{"compound": "monoclinic Ni2Pd3", "space_group": "C2/c", "system": "ISPIN = 1", "method": "r²SCAN", "cell volume per atom [Å³ per atom]": 13.2}
{"compound": "monoclinic Ca2N3Ta", "space_group": "C2/m", "method": "PBEsol", "cell volume per atom [Å³ per atom]": 12.6}
{"compound": "orthorhombic ordered Ge2.5Si0.5C2", "space_group": "Imm2", "system": "under 9 GPa pressure", "method": "GFN1-xTB (tight binding)", "cell volume per atom [Å³ per atom]": 13.6}
{"compound": "HSbS2", "space_group": "C2/m", "method": "r2SCAN+D3(BJ)", "cell volume per atom [Å³ per atom]": 20.9}
{"compound": "rhombohedral BiIrO6Pb2", "space_group": "R-3", "method": "r²SCAN", "cell volume per atom [Å³ per atom]": 14.5}
{"compound": "trigonal BaHfO8V2", "space_group": "P-3m1", "method": "LDA+U", "cell volume per atom [Å³ per atom]": 15.9}
{"compound": "rhombohedral Al3As2In4P5", "space_group": "R3m", "system": "+2% strain applied along the [11-20] axis", "method": "PBEsol", "cell volume per atom [Å³ per atom]": 24.1}
{"compound": "monoclinic Ge2Te5", "space_group": "C2/m", "method": "SCAN", "cell volume per atom [Å³ per atom]": 32.2}
{"compound": "InS", "space_group": "Pnnm", "method": "LDA", "remark": "doubtful: it relaxed to a cell whose proportions differ from the given one's by over 8%", "cell volume per atom [Å³ per atom]": 22.1, "measured": "volume 23.29 Å³/atom (diffraction)"}
{"compound": "epsilon-iron monosilicide", "space_group": "P213", "method": "PET-OMat-S (machine-learned potential)", "cell volume per atom [Å³ per atom]": 11.0}
{"compound": "rhombohedral silver orthoarsenate (Ag3AsO4)", "space_group": "R3c", "system": "-1% strain applied along the [11-20] axis", "method": "r²SCAN", "cell volume per atom [Å³ per atom]": 14.5, "measured": "unstrained Ag3AsO4 (P-43n): volume 14.31 Å³/atom (diffraction)"}
{"compound": "trigonal zinc(II) sulfide (ZnS)", "space_group": "P3m1", "system": "under 4 GPa pressure", "method": "r²SCAN", "cell volume per atom [Å³ per atom]": 18.7, "measured": "ZnS (16-layer polytype, P63mc) at ambient pressure: volume 19.78 Å³/atom (diffraction)"}
{"compound": "tetragonal Hg4Se2Te3Zn", "space_group": "I-4m2", "method": "MACE-MPA-0 (machine-learned potential)", "cell volume per atom [Å³ per atom]": 33.2}
{"compound": "cubic cadmium selenide", "space_group": "F-43m", "system": "+0.8% isotropic strain within the (110) plane", "method": "bond-order (force field)", "cell volume per atom [Å³ per atom]": 27.9, "measured": "unstrained CdSe (P63mc): volume 28.05 Å³/atom (diffraction)"}
{"compound": "trigonal Ge14PbSi", "space_group": "P3m1", "system": "under 3 GPa pressure", "method": "r²SCAN", "cell volume per atom [Å³ per atom]": 22.7}
{"compound": "C6Cl4BrNO", "space_group": "P21", "method": "r2SCAN+D3(BJ)", "cell volume per atom [Å³ per atom]": 17.6}